[r2SCAN] SrLa2TiO6 (R-3): density = 5.763 g/cm3, mean distance to the closest neighbouring atom = 2.104 Å, a = 6.033 Å, unit-cell parameter c = 13.96 Å, avg. NN distance at the Ti site (6 neighbors) = 1.980 Å
[PBEsol] V2WIn (P4/mmm): density = 10.74 g/cm3, mean distance to the closest neighbouring atom = 2.669 Å, a = 3.179 Å, unit-cell parameter c = 6.127 Å, avg. NN distance at the V site (9 neighbors) = 2.719 Å
[r2SCAN] Si3P4 (Fd-3m): density = 2.893 g/cm3, mean distance to the closest neighbouring atom = 2.317 Å, a = 9.850 Å, mean bond length at the Si site for 4-fold coordination = 2.347 Å
[PBEsol] GaInSSe (R3m): density = 5.786 g/cm3, mean distance to the closest neighbouring atom = 2.665 Å, a = 3.674 Å, unit-cell parameter c = 21.77 Å, avg. NN distance at the Ga site (6 neighbors) = 2.548 Å
[PBEsol] CsErS2 (R-3m): density = 5.459 g/cm3, mean distance to the closest neighbouring atom = 2.901 Å, a = 4.038 Å, unit-cell parameter c = 23.55 Å, avg. NN distance at the Cs site (6 neighbors) = 3.426 Å [measured: a = 4.039, c = 24.017 Å]
[r2SCAN] InBN2 (I-42d): density = 6.614 g/cm3, mean distance to the closest neighbouring atom = 1.754 Å, a = 4.512 Å, unit-cell parameter c = 7.579 Å, avg. NN distance at the B site (4 neighbors) = 1.616 Å
[PBEsol] MnFe2Pd (I4/mmm) (remark: not the ground state): density = 8.884 g/cm3, mean distance to the closest neighbouring atom = 2.526 Å, a = 3.573 Å, unit-cell parameter c = 7.997 Å, avg. NN distance at the Pd site (12 neighbors) = 2.629 Å
[r2SCAN] Ni2PtMn (P4/mmm): density = 12.15 g/cm3, mean distance to the closest neighbouring atom = 2.608 Å, a = 3.691 Å, unit-cell parameter c = 3.687 Å, avg. NN distance at the Mn site (12 neighbors) = 2.609 Å
[r2SCAN] Sr2PdAg (R3m): density = 4.574 g/cm3, mean distance to the closest neighbouring atom = 2.970 Å, a = 4.615 Å, unit-cell parameter c = 23.00 Å, avg. NN distance at the Ag site (3 neighbors) = 2.665 Å
[r2SCAN] BaSrAlGe (Amm2): density = 4.013 g/cm3, mean distance to the closest neighbouring atom = 3.032 Å, a = 4.357 Å, b-axis length = 4.902 Å, unit-cell parameter c = 12.57 Å, avg. NN distance at the Al site (2 neighbors) = 2.634 Å
[r2SCAN] Sr2PbGeO4 (Pmm2): density = 5.240 g/cm3, mean distance to the closest neighbouring atom = 2.070 Å, a = 3.758 Å, b-axis length = 6.056 Å, unit-cell parameter c = 7.228 Å, mean bond length at the Ge site for 2-fold coordination = 1.769 Å
[r2SCAN] CaCuGeSi2 (I4mm): density = 4.393 g/cm3, mean distance to the closest neighbouring atom = 2.537 Å, a = 4.227 Å, unit-cell parameter c = 9.832 Å, avg. NN distance at the Cu site (5 neighbors) = 2.380 Å
[r2SCAN] SrC6 (R-3m): density = 3.317 g/cm3, mean distance to the closest neighbouring atom = 1.642 Å, a = 4.318 Å, unit-cell parameter c = 14.86 Å, avg. NN distance at the Sr site (12 neighbors) = 2.864 Å
[r2SCAN] Cu4Si (Im-3m): density = 6.345 g/cm3, mean distance to the closest neighbouring atom = 2.289 Å, a = 5.287 Å, avg. NN distance at the Cu site (2 neighbors) = 2.289 Å [measured: Cu4Si (phase not stated): density = 7.53 g/cm³]
[r2SCAN] CsHO (Cmc21): density = 4.474 g/cm3, mean distance to the closest neighbouring atom = 1.642 Å, mean bond length at the Cs site for 9-fold coordination = 3.075 Å
[r2SCAN] SnHg3Se2Te2 (Fmm2): density = 8.674 g/cm3, mean distance to the closest neighbouring atom = 2.857 Å, a = 8.446 Å, b-axis length = 11.93 Å, unit-cell parameter c = 8.615 Å, avg. NN distance at the Hg site (6 neighbors) = 3.002 Å
[r2SCAN] YZn6Sb (P4/mmm): density = 6.664 g/cm3, mean distance to the closest neighbouring atom = 2.946 Å, a = 6.143 Å, unit-cell parameter c = 3.981 Å, avg. NN distance at the Zn site (12 neighbors) = 2.988 Å
[r2SCAN] WRu3 (P4/mmm): density = 14.28 g/cm3, mean distance to the closest neighbouring atom = 2.683 Å, a = 2.725 Å, unit-cell parameter c = 7.625 Å, avg. NN distance at the Ru site (8 neighbors) = 2.688 Å
[r2SCAN] Cu2MnSnOSe3 (Cm): density = 5.629 g/cm3, mean distance to the closest neighbouring atom = 2.192 Å, a = 7.799 Å, b-axis length = 7.785 Å, unit-cell parameter c = 6.620 Å, angle between the a and c axes of the conventional cell = 125.6 degrees
[r2SCAN] Y2BiSbTe6 (Pm): density = 6.319 g/cm3, mean distance to the closest neighbouring atom = 3.011 Å, a = 8.398 Å, b-axis length = 4.466 Å, unit-cell parameter c = 8.946 Å, angle between the a and c axes of the conventional cell = 93.81 degrees
[r2SCAN] CsRbKBi (F-43m): density = 4.340 g/cm3, mean distance to the closest neighbouring atom = 3.870 Å, a = 8.938 Å, avg. NN distance at the Bi site (8 neighbors) = 3.870 Å
[r2SCAN] Ni2Cd3 (P-3m1): density = 8.763 g/cm3, mean distance to the closest neighbouring atom = 2.588 Å, a = 4.347 Å, unit-cell parameter c = 5.265 Å, avg. NN distance at the Ni site (11 neighbors) = 2.729 Å
[r2SCAN] BaCa (Fd-3m): density = 2.835 g/cm3, mean distance to the closest neighbouring atom = 4.071 Å, a = 9.403 Å, avg. NN distance at the Ca site (8 neighbors) = 4.071 Å
[r2SCAN] SrAuLiSi2 (I-4m2): density = 5.944 g/cm3, mean distance to the closest neighbouring atom = 2.626 Å, a = 4.310 Å, unit-cell parameter c = 10.46 Å, avg. NN distance at the Li site (4 neighbors) = 2.595 Å
[PBEsol] Li2Ge (Cmcm): density = 3.190 g/cm3, mean distance to the closest neighbouring atom = 2.643 Å, a = 4.503 Å, b-axis length = 8.617 Å, unit-cell parameter c = 4.642 Å, avg. NN distance at the Ge site (14 neighbors) = 2.871 Å
[r2SCAN] Mg4InGaSb2N8 (Pm): density = 4.944 g/cm3, mean distance to the closest neighbouring atom = 2.014 Å, a = 5.408 Å, b-axis length = 6.697 Å, unit-cell parameter c = 5.911 Å, angle between the a and c axes of the conventional cell = 90.05 degrees
[PBEsol] VWRhAg (Pmmm): density = 12.83 g/cm3, mean distance to the closest neighbouring atom = 2.682 Å, a = 3.692 Å, b-axis length = 3.890 Å, unit-cell parameter c = 4.016 Å, avg. NN distance at the Ag site (12 neighbors) = 2.735 Å
[r2SCAN] Pt4Si5Ge3 (P-43m): density = 9.389 g/cm3, mean distance to the closest neighbouring atom = 2.513 Å, a = 5.861 Å, mean bond length at the Si site for 4-fold coordination = 2.523 Å, mean bond length at the Ge site for 4-fold coordination = 2.565 Å
[r2SCAN+rVV10] GeSn2S2Se4 (P3m1): density = 5.275 g/cm3, mean distance to the closest neighbouring atom = 2.616 Å, a = 3.696 Å, avg. NN distance at the Ge site (6 neighbors) = 2.589 Å
[r2SCAN+rVV10] W2Se2STe (Cm): density = 8.882 g/cm3, mean distance to the closest neighbouring atom = 2.520 Å, a = 27.39 Å, b-axis length = 3.320 Å, unit-cell parameter c = 5.732 Å, angle between the a and c axes of the conventional cell = 100.5 degrees
[r2SCAN] Mo4Cu3Pt (Cmm2): density = 11.38 g/cm3, mean distance to the closest neighbouring atom = 2.614 Å, a = 5.283 Å, b-axis length = 8.790 Å, unit-cell parameter c = 4.834 Å, avg. NN distance at the Cu site (12 neighbors) = 2.704 Å
[r2SCAN] CdHg2STe2 (C222): density = 7.729 g/cm3, mean distance to the closest neighbouring atom = 2.745 Å, a = 4.551 Å, b-axis length = 7.540 Å, unit-cell parameter c = 10.03 Å, avg. NN distance at the Hg site (4 neighbors) = 2.760 Å